crystal & symmetry & system & theory & calculated band gap [eV] & observed \\
\hline
Ti3Cu4Si2 (titanium copper silicide) & P-62m & - & GGA-PBEsol & 0.00 & - \\
W3Zn2CdIn6 intermetallic & Fmmm & fixed W3Zn2CdAl6 cell & HSE06 & 0.00 & - \\
In3AlAsSb3 & Pm & - & HSE06 & 0.25 & - \\
Ru3As7P5 & P1 & +1% uniaxial strain along [010] & r²SCAN & 0.89 & - \\
NiAs-type MgSe & - & - & HSE06 & 3.35 & MgSe (zinc blende, F-43m): band gap = 4.05 eV (300 K) \\
MgCdHgS3 (magnesium cadmium mercury sulfide) & Imm2 & - & HSEsol & 1.96 & - \\
Hf2TiN2 (hafnium titanium nitride) & R-3m & strained +3.38% in shear between [0001] and [1-100] & HSE03+SOC & 0.00 & - \\
Heusler AlCu2Ti & - & (110)-plane biaxial strain: -1% & HSE06 & 0.00 & - \\
IrAl5 intermetallic & Pmmm & - & GGA-PBEsol & 0.00 & - \\
PdP2 (palladium phosphide) & C2/c & under uniaxial strain of -0.8% in the [001] direction & B3PW91 & 1.40 & unstrained PdP2 (C2/c): band gap = 0.65 eV \\
rock-salt CdSe & - & at 0.5 gigapascals & SCAN & 0.00 & CdSe (phase not stated) at ambient pressure: band gap = 1.8 eV (bulk value) \\
zircon-type HfSiO4 & - & (001)-plane biaxial strain: -1.5% & LAK & 6.29 & unstrained HfSiO4 (amorphous): band gap = 6.0 eV \\
ordered Sr0.75Ca0.25H2 & I4/mmm & - & HSE06 & 1.50 & - \\
HgAg2SiS4 & I-42m & - & HISS+SOC & 2.14 & - \\
Hg5S2SeTe2 & R3m & - & HSE06 & 0.00 & - \\
SrAl2S4 (strontium aluminum sulfide) & I422 & fixed BaAl2S4 cell & SG4 & 3.69 & - \\
In2CdGeN4 & I-42m & - & HISS+SOC & 1.87 & - \\
θ-Al2O3 & - & (001)-plane biaxial strain: +1% & HSE06 & 6.44 & unstrained Al2O3 (θ, C2/m): band gap = 7.4 eV \\
AgB & I4/mmm & - & LDA (VWN) & 0.00 & - \\
rutile-type IrO2 & - & strained +3.38% in shear between [100] and [001] & HSE06 & 0.00 & unstrained IrO2 (rutile, P42/mnm): band gap = 0 eV (metallic, no gap) \\
4H-SnS2 & P6_3mc & - & rev-vdW-DF2 & 1.01 & band gap = 2.22 eV (4-layer polytype, optical absorption) \\
In3P2Sb & P3m1 & - & GGA-PBEsol & 0.00 & - \\
layered LiCrO2 & R-3m & - & LAK & 2.52 & - \\
hexagonal Mn3Ge & P63/mmc & -1.5% uniaxial strain along [0001] & r²SCAN & 0.00 & unstrained Mn3Ge (phase not stated): band gap = 0 eV (a metal, no gap) \\
ZnTe (zinc telluride) & P6_422 & - & TASK & 1.52 & ZnTe (cubic, F-43m): band gap = 2.28 eV (300 K, direct) \\
ordered Sc1.5Ga0.5YN3 & P3m1 & fixed Sc3In2GaN6 cell & LDA & 1.89 & - \\
Li2PtO3 & C2/m & +2.25% uniaxial strain along [100], other dimensions held & HSE06 & 3.65 & unstrained Li2PtO3 (C2/m): band gap = 2.3 eV (UV-visible reflectance) \\
Ba2ZnF6 (barium zinc fluoride) & P-3m1 & under uniaxial strain of -1.5% in the [0001] direction & mBJ & 7.68 & - \\
KB3S5 & P1 & under uniaxial strain of -1.2% in the [010] direction & GGA-PBEsol & 2.41 & - \\
Mg2LaCu2 intermetallic & I4/mmm & fixed Mg2LaPt2 cell & r²SCAN & 0.00 & - \\
Ca2SnO4 (calcium tin oxide) & Pbam & - & HISS & 5.51 & band gap = 5.05 eV \\
ScBiS2 (scandium bismuth sulfide) & C2/c & - & rMS-RPBEl & 0.00 & - \\